DD-PBE0 run on InAl4N5 [Imm2] finished: calculated E_g (direct) = 3.683 eV [experimental value: Al0.8In0.2N (alloy, P63mc): band gap = 4.24 eV (film, along c, 300 K, spectroscopic ellipsometry)]
PBEsol+D3(BJ) run on InPbBi [Cm] finished: electronic density of states near the Fermi level (within about 0.2 eV) = 0.508 states/eV per atom
hybrid DFT (HSE06) run on L12 CrPt3 [Pm-3m] finished: electronic density of states near the Fermi level (within about 0.2 eV) = 0.998 states/eV per atom, electron spin polarization in an energy window around E_F = 45.39 %, shear modulus (VRH average) = 40.17 GPa, VRH-averaged elastic modulus E = 113.2 GPa, elastic stiffness constant C11 = 232.0 GPa, elastic stiffness constant C12 = 196.2 GPa
HISS run on Co3PdNi2 [Amm2] finished: calculated band gap E_g = 0.00 eV
WC run on Hf5Cr [Cmmm] finished: electronic density of states near the Fermi level (within about 0.2 eV) = 1.173 states/eV per atom
r²SCAN+D3(BJ) run on C10H4Br2N4S4 [P21/c], at 1 GPa finished: lattice parameter along the a axis = 11.04 Å, lattice parameter b = 6.112 Å, length of lattice vector c = 10.57 Å, theoretical density = 2.314 g/cc, average nearest-neighbour interatomic distance = 1.347 Å, shortest S–neighbor distance in the first coordination shell = 1.554 Å [experimental value: C10H4Br2N4S4 (P21/c): a = 11.234, b = 6.05, c = 11.38 Å (single crystal, 296 K, single-crystal X-ray diffraction, on the paper's own axes)]
MACE-MPA-0 (machine-learned potential) run on rhombohedral KScSSe [R3m] finished: elastic stiffness constant C44 = 25.66 GPa, Poisson's ratio from the Hill-averaged bulk and shear moduli = 0.236, aggregate compressional wave velocity V_P = 4.908 km/s, S-wave velocity of the polycrystalline material = 2.884 km/s, Debye temperature derived from elastic moduli = 325.9 K
PBEsol+D3 run on rhombohedral CS14 [R-3m], at 0.5 GPa finished: calculated E_g (direct) = 2.224 eV